{"compound": "Na2TaNbO6", "space_group": "No. 44", "method": "r2SCAN", "remark": "without LO-TO splitting", "highest optical phonon frequency at Γ [cm-1]": 967}
{"compound": "Na2CaSnSTe3", "space_group": "Cm", "system": "+2% biaxial strain in the (100) plane", "method": "r2SCAN", "remark": "without LO-TO splitting", "highest optical phonon frequency at Γ [cm-1]": 309}
{"compound": "white tin (Sn)", "system": "-0.8% biaxial strain in the (100) plane", "lab value": "Sn (β-Sn, I41/amd): highest zone-centre phonon 126.6 cm⁻¹ (Γ5 mode, zero-pressure value of fit to pressure data, Raman spectroscopy)", "method": "LDA", "remark": "without LO-TO splitting", "highest optical phonon frequency at Γ [cm-1]": 131}
{"compound": "Na2CuAs", "space_group": "No. 63", "system": "+2% uniaxial strain along [001]", "method": "PBEsol", "remark": "without LO-TO splitting", "highest optical phonon frequency at Γ [cm-1]": 296}
{"compound": "LaGeAl3", "space_group": "I4mm", "method": "PBEsol", "remark": "without LO-TO splitting", "highest optical phonon frequency at Γ [cm-1]": 345}
{"compound": "Nb2TiMo4", "space_group": "No. 160", "method": "SevenNet-l3i5 (machine-learned potential)", "remark": "without LO-TO splitting", "highest optical phonon frequency at Γ [cm-1]": 242}
{"compound": "Al2Te2BrI", "space_group": "No. 8", "method": "PET-OMat-S+D3(BJ) (machine-learned potential)", "remark": "without LO-TO splitting", "highest optical phonon frequency at Γ [cm-1]": 425}
{"compound": "NbNi2", "space_group": "No. 71", "system": "+1.2% biaxial strain in the (001) plane", "method": "r2SCAN", "remark": "without LO-TO splitting", "highest optical phonon frequency at Γ [cm-1]": 236}
{"compound": "Sc3SnO", "space_group": "Pm-3m", "method": "PBEsol", "remark": "without LO-TO splitting", "highest optical phonon frequency at Γ [cm-1]": 455}
{"compound": "wolframite-type NiMoO4", "system": "-3% biaxial strain in the (001) plane", "lab value": "unstrained NiMoO4 (P2/c): highest zone-centre phonon 852 cm⁻¹ (polycrystal, 295 K, Raman spectroscopy)", "method": "r2SCAN", "remark": "not the ground state; without LO-TO splitting", "highest optical phonon frequency at Γ [cm-1]": 857}
{"compound": "La2ZrScGe2", "space_group": "No. 71", "system": "at 4 GPa", "method": "PBEsol", "remark": "without LO-TO splitting", "highest optical phonon frequency at Γ [cm-1]": 257}
{"compound": "hcp Fe", "system": "-0.75% biaxial strain in the (11-20) plane", "method": "PET-OMat-S (machine-learned potential)", "remark": "without LO-TO splitting", "highest optical phonon frequency at Γ [cm-1]": 313}
{"compound": "InGa2P2As", "space_group": "No. 119", "system": "at 1 GPa", "method": "GFN1-xTB (tight binding)", "remark": "without LO-TO splitting", "highest optical phonon frequency at Γ [cm-1]": 344}
{"compound": "MgNb2O5", "space_group": "No. 63", "method": "r2SCAN", "remark": "without LO-TO splitting", "highest optical phonon frequency at Γ [cm-1]": 931}
{"compound": "AgZnGe", "space_group": "No. 216", "method": "PBEsol", "remark": "without LO-TO splitting", "highest optical phonon frequency at Γ [cm-1]": 172}
{"compound": "half-Heusler ZrCoBi", "system": "-1% uniaxial strain along [110]", "method": "PBEsol", "remark": "without LO-TO splitting", "highest optical phonon frequency at Γ [cm-1]": 227}
{"compound": "Sr2YAuO6", "space_group": "Fm-3m", "method": "optPBE-vdW", "remark": "without LO-TO splitting", "highest optical phonon frequency at Γ [cm-1]": 750}
{"compound": "BaNiSn2Ge", "space_group": "No. 107", "method": "PBEsol", "remark": "without LO-TO splitting", "highest optical phonon frequency at Γ [cm-1]": 224}
{"compound": "RbLiWO4", "space_group": "No. 82", "system": "-1.2% uniaxial strain along [001]", "method": "PET-OMAD-S (machine-learned potential)", "remark": "without LO-TO splitting", "highest optical phonon frequency at Γ [cm-1]": 939}
{"compound": "Ti2TaNi", "space_group": "No. 123", "system": "on the lattice of Ti2MoNi", "method": "r2SCAN", "remark": "without LO-TO splitting", "highest optical phonon frequency at Γ [cm-1]": 299}
{"compound": "Ta3Ti2", "space_group": "No. 139", "method": "PBEsol", "remark": "without LO-TO splitting", "highest optical phonon frequency at Γ [cm-1]": 211}
{"compound": "La2Zr2O5Te2", "space_group": "No. 139", "system": "at 6 GPa", "method": "r2SCAN", "remark": "without LO-TO splitting", "highest optical phonon frequency at Γ [cm-1]": 861}
{"compound": "SiGe", "space_group": "No. 44", "system": "-2.4% biaxial strain in the (001) plane", "lab value": "Si0.5Ge0.5 (diamond-type random alloy, Fd-3m): highest zone-centre phonon 490 cm⁻¹ (film, 300 K, Raman scattering)", "method": "PBEsol", "remark": "without LO-TO splitting", "highest optical phonon frequency at Γ [cm-1]": 480}
{"compound": "Ba3HfZrTiO9", "space_group": "P3m1", "system": "+2% biaxial strain in the (0001) plane, other dimensions held", "method": "PBEsol", "remark": "without LO-TO splitting", "highest optical phonon frequency at Γ [cm-1]": 740}
{"compound": "HfTi2Zn3", "space_group": "No. 123", "method": "PBEsol", "remark": "without LO-TO splitting", "highest optical phonon frequency at Γ [cm-1]": 248}
{"compound": "RbBeCl3", "space_group": "No. 36", "system": "+0.8% uniaxial strain along [001]", "method": "r2SCAN", "remark": "without LO-TO splitting", "highest optical phonon frequency at Γ [cm-1]": 627}
{"compound": "MgY3C", "space_group": "Pm-3m", "system": "+1% uniaxial strain along [110]", "method": "HSE06", "remark": "without LO-TO splitting", "highest optical phonon frequency at Γ [cm-1]": 280}
{"compound": "TaMo5", "space_group": "No. 10", "system": "-1% uniaxial strain along [100]", "method": "r2SCAN", "remark": "without LO-TO splitting", "highest optical phonon frequency at Γ [cm-1]": 276}
{"compound": "MgGaTlSe2Te2", "space_group": "No. 5", "system": "+1.5% shear strain between [001] and [010]", "method": "PBEsol", "remark": "without LO-TO splitting", "highest optical phonon frequency at Γ [cm-1]": 256}
{"compound": "SrCaPt3Zn", "space_group": "No. 160", "system": "at 10 GPa", "method": "r2SCAN", "remark": "without LO-TO splitting", "highest optical phonon frequency at Γ [cm-1]": 263}
{"compound": "Ca2CdTeO6", "space_group": "No. 146", "method": "PBEsol", "remark": "without LO-TO splitting", "highest optical phonon frequency at Γ [cm-1]": 674}
{"compound": "Cs2YbCl4", "space_group": "I4/mmm", "system": "+1.5% biaxial strain in the (001) plane, other dimensions held", "method": "LDA", "remark": "without LO-TO splitting", "highest optical phonon frequency at Γ [cm-1]": 252}